DFT results

Experiment gives unstrained SnTe (Fm-3m) a density of 6.445 g/cm³ (single crystal, 300 K). Calculations on rock-salt SnTe in Fm-3m (+2.4% uniaxial strain along [110]) with r²SCAN yield a density ρ of 6.268 g cm⁻³, a ⟨d_NN⟩ of 3.184 angstrom, a distance from tin to the closest atom in its first coordination shell of 3.184 angstrom, a distance from Sn to its farthest first-shell neighbor of 3.202 angstrom and a mean transverse strain ε_trans of -0.825 %.
With GGA-PBE, we obtain for tetragonal ordered In₀.₅Al₀.₅MnSn in P4mm, No. 99 (AFM, alternating (100) planes) a density ρ of 6.754 g cm⁻³ and a ⟨d_NN⟩ of 2.765 angstrom.
Experiment gives CuZn (Pm-3m) a density of 8.32 g/cm³ (zhanghengite, calculated from X-ray cell) and a = 2.958 Å. With GGA-PBEsol, we obtain for B2 CuZn a density ρ of 8.656 g cm⁻³, a ⟨d_NN⟩ of 2.523 angstrom, a lattice parameter a of 2.914 angstrom and a mean Cu-site bond distance (CN = 8) of 2.523 angstrom.
With GGA-PBE, we obtain for cubic ordered K₀.₇₅Na₀.₂₅LiS in P-43m, No. 215 a density ρ of 1.655 g cm⁻³, a ⟨d_NN⟩ of 2.843 angstrom, a lattice parameter a of 6.675 angstrom and a mean K-site bond distance (CN = 4) of 2.943 angstrom.
Calculations on HfTaNb2Si4 in Pmmm with GGA-PBE yield a density ρ of 8.393 g cm⁻³, a ⟨d_NN⟩ of 2.618 angstrom, a lattice parameter a of 3.625 angstrom, a length of lattice vector b of 4.716 angstrom, a lattice parameter c of 7.610 angstrom and a mean Nb-site bond distance (CN = 12) of 2.877 angstrom.
Measurements on CsCl (Fm-3m) find a density of 3.23 g/cm³ (halite type, high-temperature phase) and a = 7.1 Å (β (B1), above 730 K). Calculations on B1 CsCl with GGA-PBEsol yield a density ρ of 3.404 g cm⁻³, a ⟨d_NN⟩ of 3.450 angstrom, a lattice parameter a of 6.900 angstrom and a mean Cs-site bond distance (CN = 6) of 3.450 angstrom.
Calculations on orthorhombic Fe₃Co₂Pt in Cmmm, No. 65 with GGA-PBE yield a density ρ of 10.68 g cm⁻³, a ⟨d_NN⟩ of 2.494 angstrom, a lattice parameter a of 3.941 angstrom, a length of lattice vector b of 11.65 angstrom, a lattice parameter c of 3.253 angstrom and a mean Pt-site bond distance (CN = 14) of 2.727 angstrom.
With r²SCAN, we obtain for tetragonal LuTaPtZn in P4mm, No. 99 a density ρ of 14.06 g cm⁻³, a ⟨d_NN⟩ of 2.812 angstrom, a lattice parameter a of 3.319 angstrom, a lattice parameter c of 6.610 angstrom and a mean Lu-site bond distance (CN = 10) of 3.053 angstrom.
With LDA, we obtain for orthorhombic Hf₃MoN₂ in Imm2, No. 44 a density ρ of 12.93 g cm⁻³, a ⟨d_NN⟩ of 2.116 angstrom, a lattice parameter a of 4.239 angstrom, a length of lattice vector b of 4.460 angstrom, a lattice parameter c of 8.963 angstrom and a mean Hf-site bond distance (CN = 3) of 2.174 angstrom.
When Sc3CoC4 (Immm) is measured, a = 3.397, b = 4.374, c = 11.997 Å (orthorhombic high-temperature phase, 300 K, synchrotron powder XRD, on the paper's own axes). With GGA-PBE, we obtain for orthorhombic Sc₃CoC₄ in Immm, No. 71 a density ρ of 4.521 g cm⁻³, a ⟨d_NN⟩ of 1.873 angstrom, a lattice parameter a of 3.431 angstrom, a length of lattice vector b of 4.332 angstrom, a lattice parameter c of 11.96 angstrom and a mean Co-site bond distance (CN = 4) of 2.060 angstrom.
With GGA-PBEsol, we obtain for trigonal Ti₄CN₃ in P-3m1, No. 164 a density ρ of 5.301 g cm⁻³, a ⟨d_NN⟩ of 2.103 angstrom, a lattice parameter a of 2.964 angstrom, a lattice parameter c of 10.11 angstrom and a mean Ti-site bond distance (CN = 6) of 2.128 angstrom.
Experiment gives unstrained Mg3As2 (D5_3, Ia-3) a density of 3.165 g/cm³. Calculations on cubic Mg₃As₂ in Pn-3m, No. 224 (under biaxial strain of +1.6% in the (001) plane) with r²SCAN yield a density ρ of 3.091 g cm⁻³, a ⟨d_NN⟩ of 2.689 angstrom, a distance from arsenic to the closest atom in its first coordination shell of 2.689 angstrom, a distance from As to its farthest first-shell neighbor of 2.689 angstrom and a lattice strain perpendicular to the (001) planes of -0.947 %.
With rev-vdW-DF2, we obtain for tetragonal CuGe₂Pb₃O₆ in P4mm, No. 99 a density ρ of 7.587 g cm⁻³, a ⟨d_NN⟩ of 2.161 angstrom, a lattice parameter a of 3.854 angstrom, a lattice parameter c of 13.65 angstrom and a mean Pb-site bond distance (CN = 4) of 2.312 angstrom.
Calculations on cubic Pr₂CdTiO₆ in Fm-3m, No. 225 with GGA-PBEsol yield a density ρ of 6.918 g cm⁻³, a ⟨d_NN⟩ of 2.106 angstrom, a lattice parameter a of 8.024 angstrom and a mean Cd-site bond distance (CN = 6) of 2.117 angstrom.
Calculations on monoclinic BiSbSe₃ in C2/m, No. 12 with PBE+D3(BJ) yield a density ρ of 7.032 g cm⁻³, a ⟨d_NN⟩ of 2.727 angstrom, a lattice parameter a of 14.62 angstrom, a length of lattice vector b of 4.009 angstrom, a lattice parameter c of 9.173 angstrom and a ∠(a, c) of the conventional cell of 94.23 deg.
With GGA-PBEsol, we obtain for cubic Ba₂ZrRuO₆ in Fm-3m, No. 225 a density ρ of 6.940 g cm⁻³, a ⟨d_NN⟩ of 2.175 angstrom, a lattice parameter a of 8.137 angstrom and a mean Zr-site bond distance (CN = 6) of 2.081 angstrom.